Computed values

Calculations on Ga2Se5 (I4/m) with AM05 yield an E_f of -0.39 eV per atom. With DFT (PBEsol), we obtain for CdHg2ZnS4 (Amm2) an E_f of -0.45 eV per atom. With r2SCAN meta-GGA, we obtain for Ba4SSe3 (Cmmm) an E_f of -2.40 eV per atom. Calculations on InAl2BAs4 (P3m1) with optB88-vdW (remark: doubtful: it includes the strain energy of another functional's geometry) yield an E_f of -0.12 eV per atom. Calculations on CdI2-type tin diselenide with r2SCAN+D3(BJ) yield an E_f of -0.44 eV per atom. In experiments on SnSe2 (P-3m1), the formation enthalpy is -0.4308 eV/atom (298 K). Calculations on Al5Ge (Cmmm) with DFT (PBEsol) yield an E_f of 0.04 eV per atom. Calculations on BaRh2As (R-3m) with MACE-MPA-0 (machine-learned potential) yield an E_f of -0.54 eV per atom. Calculations on BaSrCa2S8 (P2) with MACE-MPA-0 (machine-learned potential) yield an E_f of -1.33 eV per atom. With optPBE-vdW, we obtain for K2RbScI6 (R3) (remark: doubtful: it includes the strain energy of another functional's geometry) an E_f of -1.70 eV per atom. Calculations on Ba2CaSeO6 (Fm-3m) with DFT-LDA yield an E_f of -2.63 eV per atom. With SCAN+rVV10, we obtain for Sc2RuCo3 (R-3m) an E_f of -0.38 eV per atom. With HSE06 hybrid DFT, we obtain for InGa2AlO6 (R-3) an E_f of -2.07 eV per atom. Calculations on ZrScAg8 (P4/m) with r2SCAN meta-GGA yield an E_f of -0.12 eV per atom. With rev-vdW-DF2, we obtain for Mo2S3Se (P3m1) an E_f of -0.95 eV per atom. Calculations on SrTiN2 (R-3m) with rev-vdW-DF2 (remark: doubtful: it includes the strain energy of another functional's geometry) yield an E_f of -1.33 eV per atom. With DFT (PBEsol), we obtain for Ba6Co2NiGe3 (Cm) an E_f of -0.29 eV per atom. Calculations on Mo2N (dimolybdenum nitride) (P-31m) with r2SCAN meta-GGA yield an E_f of -0.32 eV per atom. Experiment gives Mo2N (I41/amd) a formation enthalpy of -69.61 kJ/mol (powder, 298 K, combustion calorimetry). With RPA@r2SCAN, we obtain for BaO (barium oxide) (P63/mmc) (started as wurtzite) an E_f of -2.75 eV per atom. In experiments on BaO (Fm-3m), the formation enthalpy is -554 kJ/mol (298 K). Calculations on SrHg2O3 (Immm) with DFT (PBEsol) yield an E_f of -1.08 eV per atom. With WC, we obtain for Ag2ZrP2 (P-3m1) an E_f of -0.46 eV per atom. With optB86b-vdW, we obtain for Sc3VRu4 (P4/mmm) an E_f of -0.51 eV per atom. With DFT (PBEsol), we obtain for Al2C3 (C2/m) (remark: doubtful: it relaxed to a cell whose proportions differ from the given one's by over 8%) an E_f of 0.57 eV per atom. Calculations on RhF3 (rhodium trifluoride) (R-3c) with AM05 yield an E_f of -1.68 eV per atom. Measurements on RhF3 (R-3c) find a formation enthalpy of -143.6 kcal/mol (298 K). With HSE06 hybrid DFT, we obtain for W2CuPd3 (Pmm2) an E_f of 0.05 eV per atom.